Calculated properties

* HfK2O6Te [Fm-3m]: HSE06 calculated smallest valence-to-conduction band gap at the same k-point 4.302 eV
* Cs2ThBr5I [I4mm], +1.6% uniaxial strain along [100], other dimensions held: PBEsol calculated smallest valence-to-conduction band gap at the same k-point 3.633 eV
* PSe2 [C2]: HSE06+D3(BJ) calculated smallest valence-to-conduction band gap at the same k-point 2.192 eV
* Bi2Se3 [P21/m], ε_biax = -4.5% in the (100) plane: AM05 calculated smallest valence-to-conduction band gap at the same k-point 1.014 eV; vs experiment: unstrained Bi2Se3 (rhombohedral alpha, R-3m): band gap = 0.35 eV
* ordered Ga0.25Al0.75N [C2/m], ε_biax = -0.5% in the (001) plane: M08-SO calculated smallest valence-to-conduction band gap at the same k-point 8.313 eV; vs experiment: Ga0.25Al0.75N (alloy, P63mc): band gap = 5.2 eV (film, doped, 295 K, photoluminescence)
* K2PtCl6-type H6K2Si: HSE06 calculated smallest valence-to-conduction band gap at the same k-point 3.553 eV
* ordered Sc0.6Al0.4N [R-3m], ε_biax = +3% in the (0001) plane: HSE06 calculated smallest valence-to-conduction band gap at the same k-point 2.954 eV, strain energy per atom 30.82 meV atom⁻¹, mean biaxial stress (tension positive) 15.54 GPa
* O4SnZr [I-4m2], ε_biax = +2.4% in the (001) plane: B3PW91 calculated smallest valence-to-conduction band gap at the same k-point 5.320 eV